vdW-DF-cx gives Tl$_2$Sb$_2$SeS$_3$ [P$\bar{1}$] a volume of 26.7 Å³/atom.
r2SCAN gives Ba$_3$Sr$_6$La$_6$Al$_6$Re$_4$O$_{35}$ [Immm] a Debye mean of the sound speeds of 4.08 km/s, a highest sound speed in any direction of 6.65 km/s, a lowest sound speed in any direction of 3.57 km/s, an acoustic impedance of a polycrystal of 45.5 MRayl and a least lattice thermal conductivity at 300 K by Cahill's model of 1.17 W/(m K).
r2SCAN gives CaMn$_4$C$_3$ [P4/mmm] a shear modulus of 64 GPa and a Young's modulus of 167 GPa.
r2SCAN predicts that the (10$\bar{1}$7) surface plane of MgNbO$_3$ [R3c] has a surface energy of 1.32 J/m2.
r2SCAN gives CaSc$_2$O$_4$ [C2/m] a net moment of 0.00 μB/atom.
r2SCAN predicts that NaCr$_4$N$_4$ [I4/m] has a density of 5.08 g/cm³, an energy above competing phases of 194 meV/atom, a cohesive energy of 4.37 eV/atom and a states at Fermi level of 0.53 per eV per atom.
HSEsol gives Tb2MgS4 [Fd-3m] a density of 4.58 g/cm³ and an energy above competing phases of 52 meV/atom. Measurements on Tb2MgS4 (MnY2S4 type) find a density of 5.15 g/cm³ (X-ray).
LDA predicts that InGaTe$_2$ [I4/mcm] has an energy of formation of -0.25 eV/atom.
r2SCAN gives Co9Ge4B2 [I-42m] a net moment of 0.46 μB/atom.
r2SCAN+rVV10 gives Mg$_2$Al$_2$Se$_5$ [P$\bar{3}$m1] (remark: the crystal is unstable) an energy to give off solid Se of 1.65 eV per Se atom.
diffusion Monte Carlo on cohesion (with LDA's fixed nodes) gives BaSrBr$_4$ [P2$_1$/m] a cohesive energy by diffusion Monte Carlo of 4.12 eV per atom.
r2SCAN gives K$_3$Mn$_4$Ta$_3$O$_{17}$ [P3m1] a bulk modulus of 193 GPa.
r2SCAN gives ReSi$_{18}$(NH)$_9$(NH$_2$)N$_{20}$ [P1] a net moment of 0.00 μB/atom.
r2SCAN+U gives Sc$_3$WO$_6$ [R3] a volume of 12.0 Å³/atom.
HSE06 with spin-orbit coupling gives NiSnTe [P2$_1$3] a band gap by HSE06 with spin-orbit coupling of 0.00 eV.
HSE06 gives SrAl$_2$O$_4$ [P6$_3$] a calculated band gap of 5.83 eV. As measured, SrAl2O4 (P21) has a band gap of 6.5 eV.
r2SCAN gives NbAs [Pnma] a net moment of 0.00 μB/atom.
r2SCAN predicts that SrSnO [P-1] has an energy of formation of -1.90 eV/atom.
r2SCAN predicts that W6Ge [C2/m] has a volume of 15.6 Å³/atom.
r2SCAN predicts that Ca$_2$RhO$_4$ [I4/mmm] (remark: the magnetic order is undecided) has a net moment of 0.15 μB/atom.
r2SCAN+rVV10 gives ZrCoNi2P [Pmmn] a density of 7.65 g/cm³, an energy above competing phases of 44 meV/atom, a cohesive energy of 5.60 eV/atom and a states at Fermi level of 0.62 per eV per atom.
HSE06 gives BaV$_3$O$_8$ [P2$_1$/m] a largest atomic moment of 0.68 μB, a magnetisation of 0.00 T and a lead of parallel spins over the best other order of -1 meV per magnetic atom.
r2SCAN gives Y2Tc2O7 [Fd-3m] a density of 6.04 g/cm³, an energy above competing phases of -30 meV/atom and a cohesive energy of 6.44 eV/atom.
r2SCAN+D4 gives P$_4$S$_{10}$ [Cc] an energy of formation of -0.18 eV/atom. As measured, P4S10 (P-1) has a formation enthalpy of -308.9 kJ/mol (298 K).